Calculated properties

1. ordered In<sub>0.5</sub>Al<sub>0.5</sub>N (space group P-6m2, hexagonal): GGA-PBE theoretical smallest direct gap 1.129 eV; vs experiment: In0.5Al0.5N (alloy, wurtzite, P63mc): optical gap 2.56 eV (film, sputtered on sapphire, degenerate n-type 10^20-10^21 cm-3, Burstein-Moss shifted)
2. AlB<sub>3</sub>N<sub>4</sub> (space group P-43m, cubic), uniaxially strained by +4.5% along [111]: r²SCAN theoretical smallest direct gap 3.997 eV
3. MgZnO2 (space group P3m1), +1.5% biaxial strain in the (0001) plane, other dimensions held: GGA-PBEsol theoretical smallest direct gap 1.630 eV; vs experiment: MgZnO2 (alloy, P63mc): band gap 4.5 eV (film)
4. ordered Ge<sub>0.625</sub>Si<sub>0.375</sub> (space group R3m, rhombohedral), uniaxially strained by +2.25% along [0001]: DFT-LDA theoretical smallest direct gap 0.689 eV
5. Y<sub>3</sub>InN<sub>4</sub> (yttrium indium nitride) (space group Pm-3m, cubic): r2SCAN0 theoretical smallest direct gap 1.496 eV
6. PbCd<sub>3</sub>S<sub>2</sub>Se<sub>2</sub> (space group Cm, monoclinic): TPSS theoretical smallest direct gap 1.481 eV
7. pre-perovskite PbTiO3 (space group I4/m): PBEsol+U theoretical smallest direct gap 2.659 eV
8. SnMgO<sub>2</sub> (tin magnesium oxide) (space group P4mm, tetragonal), at 4 gigapascals: revPBE+D3(BJ) theoretical smallest direct gap 1.744 eV
9. rock-salt SnSe (space group Fm-3m): GW (G0W0@PBE) (remark: doubtful: the step to a band edge, which was taken from another method's bands, may not hold here) theoretical smallest direct gap 0.234 eV; vs experiment: SnSe (orthorhombic layered Pmcn, Pnma): smallest direct gap 1.05 eV (300 K, polarised white-light reflection/transmission)
10. ordered Ge<sub>0.5</sub>Si<sub>0.5</sub>SSe (space group C2, monoclinic), uniaxially strained by +1% along [001]: GW (G0W0@PBEsol) theoretical smallest direct gap 2.974 eV
11. AgSbO<sub>2</sub> (space group C2/m, monoclinic): HSE06@PBE theoretical smallest direct gap 2.730 eV
12. Li2PNbS6 (space group R3), +2% uniaxial strain along [1-100]: DFT-LDA theoretical smallest direct gap 0.938 eV
13. BaSrTiSnO<sub>6</sub> (space group F-43m, cubic): HSE theoretical smallest direct gap 4.766 eV
14. TiWO<sub>5</sub> (titanium tungsten oxide) (space group Pmn2<sub>1</sub>, orthorhombic), (001)-plane biaxial strain: +0.5%: DFT-LDA theoretical smallest direct gap 1.816 eV
15. Ga2TeSe, sheet, +2% uniaxial strain along a shortest lattice vector, other dimensions held: GGA-PBE theoretical smallest direct gap 1.141 eV
16. otavite (CdCO3) (space group R-3c): PBE0 theoretical smallest direct gap 6.421 eV
17. ordered MoS<sub>0.25</sub>Se<sub>1.25</sub>Te<sub>0.5</sub> (space group Pm, monoclinic): revTPSS theoretical smallest direct gap 1.025 eV
18. NaScSe<sub>2</sub>O<sub>6</sub> (space group Pnma, orthorhombic), shear strain of +4.5% between the [010] and [100] directions: HSE theoretical smallest direct gap 5.354 eV; vs experiment: unstrained NaScSe2O6 (Pnma): optical gap 5.5 eV (298 K, UV-vis diffuse reflectance)
19. TiSiO<sub>4</sub> (space group C2, monoclinic), (001) biaxial strain, ε<sub>∥</sub> = +1.5%, ε<sub>⊥</sub> = 0: HSEsol theoretical smallest direct gap 5.296 eV
20. AgBr (silver bromide) (space group F-43m, cubic): DFT-LDA theoretical smallest direct gap 0.842 eV; vs experiment: AgBr (phase not stated): smallest direct gap 4.44 eV (4.2 K, exciton peak plus binding energy, optical absorption)
21. ordered GaSe<sub>0.75</sub>S<sub>0.25</sub> (space group P3m1, trigonal): HSE theoretical smallest direct gap 1.891 eV
22. ordered CdSe<sub>0.25</sub>Te<sub>0.75</sub> (space group R3m, rhombohedral): TPSS theoretical smallest direct gap 0.601 eV
23. GaPSe4 (space group I-4): WC theoretical smallest direct gap 1.773 eV
24. SnC (tin carbide) (space group P6<sub>3</sub>mc, hexagonal): RPBE theoretical smallest direct gap 0.584 eV
25. ordered Si<sub>0.25</sub>Ge<sub>0.75</sub>O<sub>2</sub> (space group C2, monoclinic), +2% [010] uniaxial strain, lateral dimensions fixed: GGA-PBE theoretical smallest direct gap 3.865 eV
26. Ba2BiTaO6 (space group R-3): GGA-PBE theoretical smallest direct gap 2.628 eV; vs experiment: Ba2BiTaO6 (R-3): band gap 3.2 eV (film, 40 nm, optical absorption)
27. In<sub>2</sub>Ge<sub>2</sub>O<sub>7</sub> (space group Fd-3m, cubic): GGA-PBE theoretical smallest direct gap 1.206 eV; vs experiment: In2Ge2O7 (C2/m): band gap 4.43 eV
28. rock-salt RbI (space group Fm-3m): GW (G0W0@LDA) theoretical smallest direct gap 5.868 eV; vs experiment: band gap 6.1 eV (rocksalt)
29. Sr<sub>3</sub>As<sub>4</sub> (strontium arsenide) (space group Fdd2, orthorhombic), at the lattice parameters of Sr<sub>3</sub>P<sub>4</sub>: HSE06@PBE theoretical smallest direct gap 1.297 eV
30. Li2TaNbO6 (space group R3), -0.75% uniaxial strain along [0001]: HSE06@PBE theoretical smallest direct gap 5.522 eV
31. ordered Si<sub>0.5</sub>Ge<sub>0.5</sub> (space group I-4m2, tetragonal): GW (G0W0@PBE) theoretical smallest direct gap 1.032 eV
32. KMgSb (space group P4/nmm), -4.5% biaxial strain in the (110) plane: GW (G0W0@PBE) theoretical smallest direct gap 2.075 eV